| Crystal | Space group | Case | Method | Remark | Result | observed |
|---|---|---|---|---|---|---|
| HfTaW₆S₁₂Se₄ | Imm2, #44 | under an applied pressure of 2 GPa | r2SCAN+D3(BJ) | - | distance from Se to its farthest first-shell neighbor 2.590 Å; volumetric strain -3.756 % | - |
| RuCo5 | P-62m | - | r2SCAN+rVV10 | - | V/N 11 A^3/atom | - |
| Mg₃SeTe₂ | I4̄m2, #119 | - | DFT-PBEsol | - | Voigt–Reuss–Hill shear modulus 12.49 GPa; Young's modulus (Voigt–Reuss–Hill average) 33.92 GPa; C11 61.05 GPa; C12 24.86 GPa; C13 34.90 GPa | - |
| PbZnS₂ | P4/mmm, #123 | - | MACE-MPA-0 (machine-learned potential) | - | incompressibility 60 GPa | - |
| LaMnSiN | P4/nmm, #129 | -2.4% uniaxial strain parallel to [001] | DFT-r2SCAN | - | near-Fermi-level density of states (DOS, window half-width ≈ 0.2 eV) 0.563 states/eV per atom; spin polarization around the Fermi energy -38.00 %; highest spin magnetic moment among all atomic sites 2.468 μ_B | - |
| Ti3GaVSe8 | R3m | - | PET-OMat-S (machine-learned potential) | - | V/N 22 A^3/atom | - |
| higher manganese silicide Mn₄Si₇ | - | - | DFT-r2SCAN | without LO-TO splitting | ω_max(Γ) 549 cm-1 | - |
| LiAgPb2Te2F2 | P-4m2 | - | PET-MAD-S 1.6 (machine-learned potential) | - | lowest optical phonon frequency at Γ (imaginary shown as negative) 12.19 cm-1 | - |
| Ti₂Co₃Al | R3̄m, #166 | - | BEEF-vdW | - | C33 304.6 GPa; C44 71.28 GPa; νH 0.279; longitudinal wave speed cL in a polycrystal 6.797 km s⁻¹; polycrystalline transverse sound velocity 3.766 km s⁻¹; Debye temperature from elastic constants 532.2 K | - |
| BaAgPSe4 | I-4 | - | MGGAC | - | me* 2.95 m_0 | - |
| ZrNbSi4C6 | Pmm2 | - | DFT-HSE06 | - | calculated bandgap 0.0 eV | - |
| MgCuSTe | P4/mmm, #123 | under an applied pressure of 1.5 GPa | MS-B86bl | - | refractive index at 589 nm 1.755; imaginary part of the refractive index at 589 nm 0.828; refractive index at 193 nm 2.137; imaginary part of the refractive index at 193 nm 1.791 | - |
| Co₅PbGe | P4/mmm, #123 | - | MACE-MPA-0 (machine-learned potential) | - | enthalpy of formation 0.3 eV/atom | - |
| C₃H₁₂AlN | R3m, #160 | biaxially strained by +1.2% in the (112̄0) plane | r2SCAN+D3(BJ) | - | energy relative to the unstrained structure 0.101 meV per atom; average in-plane normal stress (+ tensile, − compressive) 0.120 GPa | - |
| NbRu₅NiAl₅ | I4̄m2, #119 | - | r2SCAN+rVV10 | - | enthalpy of formation -0.7 eV/atom | - |
| C₁₀H₂₄N₂NiO₆ | C2, #5 | - | r2SCAN+SOC | - | magnetic moment per atom 0.0 μB/atom | - |
| Mn₃Pt | Pm3̄n, #223 | - | LAK | - | V/N 16 A^3/atom | Mn3Pt (Pm-3m): volume = 14.08 Å³/atom (diffraction) |
| CsInMo₂O₈ | P3̄m1, #164 | - | PET-MAD-S 1.6 (machine-learned potential) | - | V/N 20 A^3/atom | - |
| Fe₃Co₃Pt₂ | Fmmm, #69 | biaxially strained by -0.75% in the (010) plane | SevenNet-l3i5 (machine-learned potential) | - | energy relative to the unstrained structure 1.392 meV per atom; average in-plane normal stress (+ tensile, − compressive) -2.437 GPa | - |
| ordered Cs₀.₅Rb₀.₅BrF₂ | R3̄m, #166 | - | DFT-PBEsol | - | me* 1.55 m_0 | - |
| ScPt₂Cd | P4/mmm, #123 | - | DFT-r2SCAN | - | V/N 17 A^3/atom | - |
| CdHfF6 | R-3 | - | DFT-r2SCAN | - | V/N 19 A^3/atom | - |
| Ag₂CoSiTe₄ | I4̄2m, #121 | - | DFT-r2SCAN | - | magnetic moment per atom 0.4 μB/atom | - |
| SiNH₆F | R3m, #160 | - | HSE06+D3 | - | V/N 10 A^3/atom | - |